DFT results

With BEEF-vdW, we obtain for reedmergnerite (BNaO₈Si₃) a lattice parameter a of 6.886 Å, a unit-cell parameter b of 7.282 Å, a length of lattice vector c of 7.520 Å, an interaxial angle alpha of 115.29 degrees, an interaxial angle β of 100.83 degrees and a unit cell angle ∠(a, b) of 106.62 degrees. Experimentally, it has a = 7.839, b = 12.373, c = 6.807 Å (triclinic feldspar, B ordered in T1o, single crystal, 300 K, C-1 setting, single-crystal X-ray diffraction, on the paper's own axes).

Calculations on K₂CrO₄ (potassium chromate) (space group Pnma, No. 62) with r2SCANh (remark: the highest polar mode's) yield a frequency of the q = 0 transverse optical mode of 995 cm^-1.